DFT results

When Tl2ClBr (P4/mmm) is calculated with DFT-PBE, the volume is 31 Å³/atom.
Measurements on unstrained SiO2 (P3121) find a volume of 12.62 Å³/atom (diffraction). When α-quartz SiO₂ (under biaxial strain of -0.5% in the (0001) plane) is calculated with non-SCC DFTB (tight binding), the volume is 12 Å³/atom.
Experiment gives unstrained ScAlO3 (Pnma) a volume of 9.30 Å³/atom (293 K, diffraction). When ScAlO3 (R32) (-0.75% biaxial strain in the (11-20) plane) is calculated with rigid-ion Morse (force field), the volume is 10 Å³/atom.
When TiNbO4 (P-4m2) is calculated with DFT-PBE, the volume is 11 Å³/atom.
When monoclinic AlGaO3 (C2/m) is calculated with DFT-PBEsol, the volume is 10 Å³/atom.
Experimentally, unstrained NbPO5 (P4/n) has a volume of 11.97 Å³/atom (298 K, diffraction). When high-temperature tetragonal NbPO₅ (under biaxial strain of -3% in the (001) plane) is calculated with RPBE, the volume is 13 Å³/atom.
When Ti₃GeO₈ (P2) is calculated with MACE-MPA-0 (machine-learned potential), the volume is 10 Å³/atom.
We ran rev-vdW-DF2 on Ge2Sb2S5 (P-3m1) and found that its volume is 22 Å³/atom.
We ran PBE+U on Mg₄Co₆O₁₃ (Fmm2) and found that its volume is 14 Å³/atom.
We ran PET-OMAD-S (machine-learned potential) on Mg₂AsBr (R3m) (at a pressure of 2 GPa) and found that its volume is 26 Å³/atom.
We ran DFT (LDA) on Mg3ZnO4 (P4/mmm) and found that its volume is 9 Å³/atom.
When SrLaZnSbO₆ (F4̄3m) is calculated with DFT-PBEsol, the volume is 13 Å³/atom.
When MnFe₃P₂ (Pm) is calculated with DFT-PBE, the volume is 11 Å³/atom.
When Ba₂SrHf₃O₉ (P4/mmm) is calculated with rSCAN, the volume is 14 Å³/atom.
When Ho2Co6Zn9Ge2 (R-3m) is calculated with DFT-PBE, the volume is 15 Å³/atom.
In the lab, unstrained BaO2 (I4/mmm) shows a volume of 16.33 Å³/atom (diffraction). When CaC2-type BaO₂ (-1.5% uniaxial deformation along [110]) is calculated with DFT-r2SCAN, the volume is 16 Å³/atom.